DFT results

* orthorhombic CaGe2O5, tin substituting for calcium (Sn_{Ca}), 1/4 substitution: PBE0 calculated largest gap near EF 2.722 eV, calculated occupied-unoccupied gap 2.722 eV
* Ti5N [C2/c]: MACE-MPA-0 (machine-learned potential) compression modulus 137 GPa
* (11-20) Sr2AuN surface [R-3m], slab thickness = 5.7 Å: HSE06 calculated smallest direct gap 0.452 eV
* Hg3S2F2 [I213], oxygen substituting for fluorine (O_{F}), doped with 25% oxygen: r2SCAN (remark: doubtful) average distance from the impurity site to the 3 nearest atoms 2.333 Å
* Co7Cu [Imm2]: MACE-MPA-0 (machine-learned potential) compression modulus 186 GPa
* (010) InGaTe3 surface [Cc], slab thickness = 6.4 Å: HSE06 surface formation energy 0.23 J/m²
* Ti5ZnGa2 [I4/mmm], (100) surface, 7.9 Å film: LDA (remark: doubtful: it includes the strain energy of another functional's geometry) surface formation energy 2.14 J/m²
* (100) ordered MnP0.5As0.5 surface [Pmn21], slab thickness = 9.7 Å: HSE06 net magnetization 1.48 Bohr magnetons per atom
* (100) Nb6MoCr surface [I4/mmm], slab thickness = 6.8 Å: PBEsol E_vac − EF 4.62 eV
* delafossite AgInO2 [R-3m]: HSE06 average volume per atom 14.8 A^3/atom [measured: volume 14.63 Å³/atom (diffraction)]
* Rb2GeF6 [P63mc], neutral vacant germanium site (Va_{Ge}), calculated in a cell of 36 atoms: PBEsol (remark: doubtful: the cell, or its vacuum, may be too small for this result) net magnetic moment of the simulation cell (spin only) 4 μ_B, maximum spin magnetic moment on a single atom 0.802 μ_B
* Cd3S2Se [P63mc], neutral Se vacancy, 36-atom cell: RS-DDH calculated largest gap near EF 1.878 eV, calculated occupied-unoccupied gap 1.878 eV